Computed values

According to SevenNet-0 (machine-learned potential), ZrW3TiC5 (R3m) (+2.4% biaxial strain in the (0001) plane) has a volume of 11.0 Å³ per atom.
At the optB88-vdW level, LiBa3N (P63/mmc) shows a volume of 37.9 Å³ per atom.
At the EAM (force field) level, MgCu2-type ZrFe2 (ε_[110] = -2.25%, uniaxial) shows a volume of 13.5 Å³ per atom. As measured, unstrained ZrFe2 (Fd-3m) has a volume of 14.83 Å³/atom (diffraction).
According to DFT-r2SCAN, Cs2CdPbBr6 (#123) has a volume of 38.2 Å³ per atom.
At the GFN1-xTB (tight binding) level, ordered Si0.25Ge0.75 (#186) shows a volume of 23.7 Å³ per atom.
According to SevenNet-0+D3(BJ) (machine-learned potential), Sc2InGaO6 (Cm) has a volume of 12.0 Å³ per atom.
At the DFT-PBEsol level, Sc2In3AlN6 (#38) (ε_[010] = +1.5%, uniaxial) shows a volume of 11.6 Å³ per atom.
At the DFT-PBEsol level, M'-yttrium tantalate (+3% (100) biaxial strain) shows a volume of 12.6 Å³ per atom. Experimentally, unstrained YTaO4 (P2/c) has a volume of 12.21 Å³/atom (diffraction).